formula & space group & case & theory & volume per atom [Å3/atom] & experimental value \\
\hline
CsBi2F7 & Cmmm & +0.75% uniaxial strain along [001] & SOGGA & 20 & - \\
CsH$_{2}$As & C2 & - & LDA & 20 & - \\
HfCoNiSi3 & R3m & -1% biaxial strain in the (0001) plane & GGA-PBEsol & 14 & - \\
beta-BeO & - & (110) biaxial strain, ε = +4.5% & optPBE-vdW & 8 & unstrained BeO (P42/mnm): volume 6.97 Å³/atom (diffraction) \\
ordered HgSe$_{0.5}$Te$_{0.5}$ & P3m1 & - & r2SCAN+rVV10+SOC & 32 & - \\
BaRuRhP$_{2}$ & I$\bar{4}$m2 & - & HSE & 20 & - \\
YSc$_{2}$Pt$_{6}$Pd$_{3}$ & C2/m & - & r²SCAN & 16 & - \\
Y$_{2}$PdAg & P4/mmm & (110) biaxial strain, ε = +2% & r2SCAN+SOC & 23 & - \\
CaNiF$_{6}$ & R$\bar{3}$ & - & GGA-PBEsol & 13 & - \\
Zr$_{3}$Bi$_{2}$ & R$\bar{3}$m & - & r2SCAN+rVV10 & 26 & - \\
Cs$_{2}$YbCl$_{4}$ & I4/mmm & 4.5 GPa & GGA-PBEsol & 30 & - \\
K2BiIO6 & Fm-3m & - & HSE & 15 & - \\
Y$_{2}$AgSn & Amm2 & - & LDA & 25 & - \\
TaHfV$_{2}$N$_{4}$ & Pmm2 & - & MACE-MPA-0 (machine-learned potential) & 10 & - \\
FeNbF$_{6}$ & Fm$\bar{3}$m & (001) biaxial strain, ε = +0.5% & GGA-PBEsol & 16 & unstrained FeNbF6 (R-3): volume 14.92 Å³/atom (diffraction) \\
Al$_{2}$S$_{3}$ & C2/m & - & r2SCAN+D3(BJ) & 22 & - \\
Ti$_{3}$Mo$_{3}$AgAl & R3 & - & HSE & 16 & - \\
Hf$_{2}$ZrGa$_{3}$Al$_{6}$ & Fmmm & - & r²SCAN & 17 & - \\
AgHg$_{2}$AlS$_{4}$ & I$\bar{4}$2m & - & GGA-PBEsol & 23 & - \\
Nb$_{6}$InSn & Pm$\bar{3}$ & - & r2SCAN+rVV10 & 19 & - \\
ordered Co$_{2}$AsPSe$_{0.5}$S$_{1.5}$ & P1 & - & HSE & 14 & - \\
MgIn$_{2}$GeN$_{4}$ & I$\bar{4}$2m & - & PET-OMAD-S (machine-learned potential) & 14 & - \\
tetragonal lithium aluminum selenide & I4/mcm, No. 140 & - & r²SCAN & 21 & - \\
hexagonal VWPt₆ & P6̄m2 & - & mBEEF & 14 & - \\